1. SnWTe4 (P2/m): PET-OMAD-S (machine-learned potential) shear modulus (VRH average) 21.37 GPa, VRH Young's modulus 54.18 GPa, ν (Hill average) 0.268, aggregate compressional wave velocity VP 2.897 km/s, polycrystalline shear wave velocity 1.632 km/s, Debye temperature ΘD from the average sound velocity 177.9 K
2. EuTl2 (P63/mmc): DFT (PBE) (remark: doubtful) DOS within ~0.2 eV of EF 0.562 states/eV per atom, spin polarization near the Fermi level 68.18 %
3. cadmium sulfide (P6_3/mmc): DFT-LDA (remark: without LO-TO splitting) highest phonon wavenumber at q = 0 (without LO–TO splitting) 264 cm^-1; vs lab value: CdS (F-43m): highest zone-centre phonon 246 cm⁻¹ (film, 4.1 nm, 100 K, in situ resonant Raman)
4. GaAlBN3 (P3m1): DFT (r2SCAN) lattice parameter a 2.969 Å, unit-cell parameter c 7.288 Å, density ρ 4.465 g/cc, ⟨dNN⟩ 1.733 Å, min. B–1NN distance 1.512 Å, maximum distance from B to its first-shell neighbors 1.512 Å
5. marcasite-type ruthenium diantimonide, (001)-plane biaxial strain: +2%: DFT (r2SCAN) maximum distance from Ru to its first-shell neighbors 2.695 Å, perpendicular strain ε⊥ along the (001) normal -0.966 %
6. B2 CoFe (Pm-3m), uniaxial [110] strain of -3%: RPBE total magnetic moment per atom 2.31 μB/atom; vs lab value: unstrained CoFe (Pm-3m): saturation moment per atom 2.42 μB (ordered alloy)
7. Mn2AsCl (P4mm): MS2 largest local magnetic moment (spin contribution) 3.732 μ_B
8. SnGe2SeTe2 (Cm): DFT (PBEsol) (remark: doubtful: it includes the strain energy of another functional's geometry) E_form -0.17 eV per atom
9. CoAl3 (P4/mmm), uniaxial [100] strain of +1.2%: RPBE DOS within ~0.2 eV of EF 0.480 states/eV per atom, average band velocity magnitude at EF 5.571 10⁵ m/s, strain energy 1.234 meV/atom, σ_uniaxial (tensile > 0) 1.942 GPa
10. KLaHf2O6 (Amm2), 8 GPa: DFT (PBEsol) lattice parameter a 8.128 Å, unit cell dimension b 5.663 Å, unit-cell parameter c 5.664 Å, density ρ 8.039 g/cc, ⟨dNN⟩ 2.163 Å, min. O–1NN distance 2.005 Å
11. Ba2LaTaO6 (R-3), (0001)-plane biaxial strain: +2%: DFT (PBE) hole effective mass (harmonic mean over directions) 2.676 mₑ, strain energy 8.386 meV/atom, mean in-plane normal stress in the tension-positive convention 4.137 GPa
12. indium(I) iodide, two-dimensional (2D) nanosheet: HSEsol VBM depth below vacuum 5.10 eV
13. Ni6As2P (P-6): DFT (PBEsol) lattice parameter a 5.946 Å, unit-cell parameter c 3.441 Å, density ρ 8.401 g/cc, ⟨dNN⟩ 2.270 Å, min. Ni–1NN distance 2.189 Å, maximum distance from Ni to its first-shell neighbors 2.882 Å
14. Ba3ZrTi2O9 (Amm2), (001)-plane biaxial strain: -1%: HSE06+D3(BJ)-ATM computed band-gap energy 3.61 eV
15. Mg2CdZn3O6 (P3m1), +2.4% biaxial strain in the (11-20) plane: DFT (PBEsol) computed Eg (direct) 1.057 eV
16. Ba2PbSnO6 (P4/mmm), uniaxial [110] strain of +1%: DFT (r2SCAN) lattice parameter a 5.986 Å, unit-cell parameter c 4.206 Å, density ρ 7.676 g/cc, ⟨dNN⟩ 2.256 Å, min. Sn–1NN distance 2.052 Å, maximum distance from Sn to its first-shell neighbors 2.103 Å
17. bismuth-I, (0001)-plane biaxial strain: -0.75%: PET-MAD-S 1.6 (machine-learned potential) (remark: without LO-TO splitting) highest phonon wavenumber at q = 0 (without LO–TO splitting) 111 cm^-1; vs lab value: unstrained Bi (rhombohedral (A7), R-3m): highest zone-centre phonon 98 cm⁻¹ (Raman)
18. Al2B4N5Sb (Cm): DFT-LDA (remark: doubtful: the cells may differ in a second way, such as a distortion that only some of them made, so their differences needn't come from the stated change) average volume per atom 9.6 Å3/atom
19. NiAgCu2 (I-4m2), +2.4% uniaxial strain along [110]: EAM (force field) average volume per atom 13.4 Å3/atom
20. diamond cubic silicon (Fd-3m): GFN1-xTB (tight binding) (remark: without LO-TO splitting) highest phonon wavenumber at q = 0 (without LO–TO splitting) 440 cm^-1; vs lab value: highest zone-centre phonon 520.2 cm⁻¹ (diamond, single crystal, 298 K, Raman scattering)
21. molybdenum dioxide, two-dimensional (2D) nanosheet, +2% in-plane biaxial strain: DFT (PBE) strain energy 17.65 meV/atom, average in-plane stress (tensile positive) 5.839 N/m
22. SrCa4Ni17As8 (Amm2): DFT (PBE) computed band gap on the k-point mesh, which may exceed the true gap (0 if below 0.1 eV) 0.00 eV
23. TaNbMo2Ni12 (Pmm2), -2.25% biaxial strain in the (001) plane: DFT-LDA lattice parameter a 4.850 Å, unit cell dimension b 8.127 Å, unit-cell parameter c 4.500 Å, density ρ 10.95 g/cc, ⟨dNN⟩ 2.407 Å, min. Ta–1NN distance 2.426 Å
24. hcp titanium, applied [0001]–[1-100] shear of +3.6%: DFT (PBEsol) ⟨dNN⟩ 2.793 Å, min. Ti–1NN distance 2.793 Å, maximum distance from Ti to its first-shell neighbors 2.902 Å
25. SnNiTe2 (R-3m): DFT (PBEsol) average volume per atom 23.2 Å3/atom
26. trigonal tellurium, (0001)-plane biaxial strain: -3%: PBE+D3(BJ) lowest q = 0 optical phonon frequency ν_opt (minus sign if imaginary) 74.26 cm^-1
27. chromium(II) bromide (C2/m): LDA (VWN) (remark: not the ground state) largest local magnetic moment (spin contribution) 3.544 μ_B
28. ordered Al0.25Ga0.75P (P-43m), (001) plane strained biaxially by +2.4%, remaining dimensions unchanged: HSE06@PBE computed band-gap energy 2.11 eV
29. scandium tantalate (Cmc2_1), (001) plane strained biaxially by +3%, remaining dimensions unchanged: DFT (PBEsol) ⟨dNN⟩ 1.971 Å, min. Sc–1NN distance 2.046 Å, maximum distance from Sc to its first-shell neighbors 2.660 Å
30. RuCoMnNi (Pmmm): MACE-MPA-0 (machine-learned potential) bulk modulus B0 192 GPa
31. MoSSe (P-3m1), (0001)-plane biaxial strain: -4.5%: PBE+D3(BJ) lattice parameter a 3.067 Å, unit-cell parameter c 12.64 Å, density ρ 6.677 g/cc, ⟨dNN⟩ 2.417 Å, min. Mo–1NN distance 2.375 Å, maximum distance from Mo to its first-shell neighbors 2.502 Å
32. CoCu3 (R-3m), (11-20)-plane biaxial strain: -4.5%: MACE-MPA-0 (machine-learned potential) strain energy 40.52 meV/atom, mean in-plane normal stress in the tension-positive convention -12.83 GPa